ordered Ge$_{0.5}$Si$_{0.5}$O$_{2}$ (Cmmm), -1.5% (001) biaxial strain by DFT (PBE) → lattice parameter a 6.052 Å, b 6.114 Å, c-axis length 2.835 Å, density 5.216 g/cc, mean nearest-neighbor separation 1.816 Å, minimum first-shell distance around O 1.793 Å
ordered YSc$_{1.5}$Al$_{0.5}$N$_{3}$ (P3m1), +0.5% (0001) biaxial strain by DFT-LDA → lattice parameter a 3.211 Å, c-axis length 15.53 Å, density 5.076 g/cc, mean nearest-neighbor separation 2.244 Å, minimum first-shell distance around N 2.150 Å, maximum first-shell N–neighbour separation r$_{max}$ 2.351 Å
ZrHf3Si4 (Pmm2), at 6 GPa by DFT (PBE) → lattice parameter a 3.855 Å, b 7.607 Å, c-axis length 4.617 Å, density 9.063 g/cc, mean nearest-neighbor separation 2.705 Å, minimum first-shell distance around Si 2.702 Å
Hf2CrN3 (P-3m1), +1.5% biaxial strain in the (0001) plane by DFT (PBE) → lattice parameter a 3.211 Å, density 11.43 g/cc, mean nearest-neighbor separation 2.201 Å, maximum first-shell Hf–neighbour separation r$_{max}$ 2.282 Å, perpendicular strain ε$_{⊥}$ along the (0001) normal -1.336 %
silica (SiO$_{2}$) (P6$_{4}$22), +4.5% [1-100] uniaxial strain by r2SCAN meta-GGA → lattice parameter a 5.228 Å, c-axis length 5.408 Å, density 2.398 g/cc, mean nearest-neighbor separation 1.614 Å, minimum first-shell distance around O 1.608 Å, maximum first-shell O–neighbour separation r$_{max}$ 1.619 Å [expt.: unstrained SiO2 (high-temperature quartz, P6222): a = 5, c = 5.46 Å (high-temperature phase, above 573 C); unstrained SiO2 (β-quartz, P6222): density 2.53 g/cm³]
SrCaTi2O6 (I-42m), at 6 GPa by DFT (PBEsol) → lattice parameter a 5.336 Å, c-axis length 7.741 Å, density 4.813 g/cc, mean nearest-neighbor separation 2.033 Å, minimum first-shell distance around O 1.927 Å, maximum first-shell O–neighbour separation r$_{max}$ 1.935 Å
PbGe3Si2N8 (Pm), -2.4% uniaxial strain along [010] by DFT (PBE) → lattice parameter a 8.035 Å, b 3.033 Å, c-axis length 8.175 Å, density 5.598 g/cc, mean nearest-neighbor separation 1.811 Å, minimum first-shell distance around Pb 2.089 Å
CdAl2HfO6 (P-3m1), +3% biaxial strain in the (0001) plane by DFT (PBE) → lattice parameter a 3.507 Å, c-axis length 11.15 Å, density 6.166 g/cc, mean nearest-neighbor separation 1.928 Å, minimum first-shell distance around Hf 2.163 Å, maximum first-shell Hf–neighbour separation r$_{max}$ 2.274 Å
PbTiTa$_{2}$Se$_{8}$ (Cm) by DFT (PBEsol) → lattice parameter a 18.62 Å, b 4.992 Å, c-axis length 6.898 Å, density 6.514 g/cc, mean nearest-neighbor separation 2.460 Å, lattice angle β of the conventional cell 96.90 deg
ordered Sn$_{0.5}$Si$_{1.5}$GeC (Amm2), at a pressure of 3 GPa by DFT (PBEsol) → lattice parameter a 3.768 Å, b 6.311 Å, c-axis length 10.67 Å, density 4.874 g/cc, mean nearest-neighbor separation 2.052 Å, minimum first-shell distance around Si 1.873 Å
MnSe$_{2}$O$_{6}$ (P2$_{1}$/c), +1.5% [001] uniaxial strain by r2SCAN meta-GGA → lattice parameter a 5.088 Å, b 6.694 Å, c-axis length 8.941 Å, density 4.078 g/cc, mean nearest-neighbor separation 1.743 Å, minimum first-shell distance around Se 1.719 Å [expt.: MnSe2O6 (P21/c): a = 5.061, b = 6.66 Å (single crystal, single-crystal X-ray diffraction, on the paper's own axes)]
Mg6AlSn (P-6m2) by DFT (PBE) → lattice parameter a 6.266 Å, c-axis length 5.156 Å, density 2.761 g/cc, mean nearest-neighbor separation 3.100 Å, minimum first-shell distance around Mg 3.071 Å, maximum first-shell Mg–neighbour separation r$_{max}$ 3.195 Å
BiSbSe3 (Cc), +2% biaxial strain in the (100) plane by DFT (PBE) → lattice parameter a 10.72 Å, b 8.123 Å, c-axis length 7.461 Å, density 6.050 g/cc, mean nearest-neighbor separation 2.711 Å, minimum first-shell distance around Sb 2.668 Å
CaMgSi (Pnma), +0.8% uniaxial strain along [001] by DFT (PBE) → lattice parameter a 7.455 Å, b 4.432 Å, c-axis length 8.362 Å, density 2.223 g/cc, mean nearest-neighbor separation 2.867 Å, minimum first-shell distance around Si 2.749 Å [expt.: CaMgSi (Pnma): a = 7.476, b = 4.426, c = 8.301 Å (powder XRD, on the paper's own axes)]
TaMoSe$_{4}$ (P-3m1), +1.5% (0001) biaxial strain by PBE+D3(BJ) → lattice parameter a 3.404 Å, c-axis length 25.20 Å, density 7.783 g/cc, mean nearest-neighbor separation 2.573 Å, minimum first-shell distance around Se 2.553 Å, maximum first-shell Se–neighbour separation r$_{max}$ 2.593 Å
ordered Ta$_{0.25}$Nb$_{0.75}$As$_{0.5}$P$_{0.5}$ (Cm), +2.25% (010) biaxial strain by DFT (PBEsol) → lattice parameter a 12.20 Å, b 3.311 Å, c-axis length 6.907 Å, density 8.333 g/cc, mean nearest-neighbor separation 2.562 Å, minimum first-shell distance around Nb 2.539 Å
MgCuZn$_{4}$O$_{6}$ (P3m1), -1.5% (0001) biaxial strain by DFT (PBE) → lattice parameter a 3.230 Å, c-axis length 16.04 Å, density 5.104 g/cc, mean nearest-neighbor separation 1.979 Å, minimum first-shell distance around O 1.963 Å, maximum first-shell O–neighbour separation r$_{max}$ 2.030 Å
YSc$_{2}$InN$_{4}$ (P2/m), +1% [001] uniaxial strain by DFT (PBE) → lattice parameter a 5.688 Å, b 3.302 Å, c-axis length 5.809 Å, density 5.672 g/cc, mean nearest-neighbor separation 2.303 Å, minimum first-shell distance around In 2.369 Å
Zr$_{5}$C$_{2}$N$_{3}$ (R-3m), at a pressure of 8 GPa by DFT (PBEsol) → lattice parameter a 3.226 Å, c-axis length 39.45 Å, density 7.318 g/cc, mean nearest-neighbor separation 2.270 Å, average Zr-site bond length (6 nearest neighbors) 2.280 Å
rhombohedral cesium germanium chloride by DFT (PBE) → lattice parameter a 7.742 Å, c-axis length 9.741 Å, density 3.072 g/cc, mean nearest-neighbor separation 2.703 Å [expt.: CsGeCl3 (hexagonal): density 3.15 g/cm³ (298 K)]
B$_{12}$PbSn (P4/mmm), at a pressure of 6 GPa by DFT (PBE) → lattice parameter a 4.160 Å, c-axis length 8.319 Å, density 5.256 g/cc, mean nearest-neighbor separation 1.877 Å, minimum first-shell distance around B 1.673 Å, maximum first-shell B–neighbour separation r$_{max}$ 1.756 Å
LaLuO3 (P3m1), +0.75% biaxial strain in the (0001) plane by DFT (PBEsol) → lattice parameter a 3.757 Å, c-axis length 5.805 Å, density 8.469 g/cc, mean nearest-neighbor separation 2.257 Å, minimum first-shell distance around Lu 2.108 Å, maximum first-shell Lu–neighbour separation r$_{max}$ 2.197 Å
ordered In$_{0.875}$Ga$_{0.125}$P$_{0.5}$As$_{0.5}$ (Pmm2), +1.6% (001) biaxial strain by DFT (PBE) → lattice parameter a 8.637 Å, b 8.663 Å, c-axis length 5.909 Å, density 4.871 g/cc, mean nearest-neighbor separation 2.573 Å, minimum first-shell distance around As 2.523 Å
HfZrO4, sheet, +1% uniaxial strain in its plane, at right angles to a shortest lattice vector by DFT (PBEsol) → lattice parameter a 3.221 Å, b 5.649 Å, mean nearest-neighbor separation 2.093 Å, thickness d from the bottommost to the topmost atom 1.909 Å, minimum first-shell distance around O 2.090 Å, maximum first-shell O–neighbour separation r$_{max}$ 2.122 Å
Gd$_{2}$AuCd$_{11}$ (Pmc2$_{1}$) by PBE+U → lattice parameter a 6.052 Å, b 11.68 Å, c-axis length 9.271 Å
ordered In$_{0.5}$Ga$_{0.5}$As (R3m), -1.5% (0001) biaxial strain by DFT (PBE) → lattice parameter a 4.161 Å, c-axis length 41.78 Å, density 5.318 g/cc, mean nearest-neighbor separation 2.539 Å, minimum first-shell distance around Ga 2.483 Å, maximum first-shell Ga–neighbour separation r$_{max}$ 2.531 Å
Mn$_{4}$IrSi$_{7}$ (I-4m2) by DFT (PBE) → lattice parameter a 3.454 Å, c-axis length 25.12 Å
dicobalt silicide (Co$_{2}$Si) (P6$_{3}$/mmc), at a pressure of 8 GPa by DFT (PBEsol) → lattice parameter a 3.813 Å, c-axis length 4.771 Å, density 8.069 g/cc, mean nearest-neighbor separation 2.263 Å, minimum first-shell distance around Co 2.201 Å, maximum first-shell Co–neighbour separation r$_{max}$ 2.504 Å [expt.: Co2Si (Pnma) at ambient pressure: density 7.28 g/cm³ (273 K)]
Au$_{3}$Ag$_{4}$In$_{5}$ (Cm), -0.75% (010) biaxial strain by r2SCAN meta-GGA → lattice parameter a 9.498 Å, b 5.745 Å, c-axis length 9.452 Å, density 10.95 g/cc, mean nearest-neighbor separation 2.796 Å, minimum first-shell distance around Au 2.721 Å
BAl$_{3}$As$_{4}$ (Amm2), -1.5% (100) biaxial strain by DFT (PBEsol) → lattice parameter a 3.885 Å, b 7.632 Å, c-axis length 10.85 Å, density 4.043 g/cc, mean nearest-neighbor separation 2.260 Å, minimum first-shell distance around B 2.118 Å
ordered In$_{0.5}$Ga$_{0.5}$Se$_{0.5}$Te$_{0.5}$ (Ima2), +1% (001) biaxial strain by DFT (PBEsol) → lattice parameter a 6.517 Å, b 8.218 Å, c-axis length 8.051 Å, density 6.025 g/cc, mean nearest-neighbor separation 2.702 Å, minimum first-shell distance around Ga 2.448 Å
La$_{2}$FeAlO$_{6}$ (P4/mmm) by DFT (PBE) → lattice parameter a 3.818 Å, c-axis length 7.712 Å, density 6.746 g/cc, mean nearest-neighbor separation 2.063 Å, minimum first-shell distance around Al 1.895 Å, maximum first-shell Al–neighbour separation r$_{max}$ 1.909 Å